| compound | space group | case | method | result | experiment |
|---|---|---|---|---|---|
| GaN₃Sc₂ | P-3m1 | aluminum on the gallium site (AlGa), 1-in-4 replacement | SevenNet-0+D3(BJ) (machine-learned potential) | substitution energy -2.10 eV | - |
| CsMnP (100) | P4/nmm | 7.6 Å slab | GGA-PBEsol | mean distance to the nearest neighbour 2.623 Å; distance between the film's outermost nuclei 5.942 Å; shortest distance between two atoms 2.186 Å | - |
| Ag₄O₈SSe | F222 | - | GGA-PBEsol | volume 14.0 Å³ per atom | - |
| β-TaNO | P21/c | - | GGA-PBE | calculated smallest direct gap 2.172 eV | smallest direct gap 2.67 eV (powder, optical) |
| CoNi₂RuSi₈ | P2/m | aluminum on the nickel site (AlNi) (site 2 of 2), 1-in-4 replacement | GGA-PBE | substitution energy 2.45 eV | - |
| La₂NP | R-3m | calcium on the lanthanum site (CaLa), 1-in-14 replacement | DFT-LDA | density of states within about 0.4 eV of the Fermi level 0.246 states/eV per atom | - |
| CMo₃P₂ (10-10) | R32 | 6.2 Å slab | r²SCAN | density of states within about 0.2 eV of the Fermi level 0.589 states/eV per atom | - |
| L10 FeNi (101) | P4/mmm | 12.3 Å slab | GGA-PBE | surface energy 2.13 J/m² | - |
| S₂Se₂VW | P3m1 | neutral tungsten vacancy (Vac(W)), supercell of 24 atoms | r2SCAN+rVV10 | density of states within about 0.4 eV of the Fermi level 0.402 states/eV per atom; spin polarisation near the Fermi level -14.44 %; net spin moment of the cell 3.579 μB; largest spin moment on one atom 0.866 μB | - |
| FeNi₂Pt | P4/mmm | - | RPBE | magnetic moment 1.20 μB per atom | - |
| GeSiSn₂ | - | (010)-oriented film, thickness: approx. 8 Å, indexing: ordered cell, substitution: As for outermost Ge | GGA-PBEsol | work function 4.36 eV | - |
| L10 GaTi | - | neutral gallium vacancy (VGa), supercell of 32 atoms | GGA-PBEsol | mean outward shift of the defect site's first shell of neighbours -0.020 Å; largest shift of a host atom 0.050 Å | - |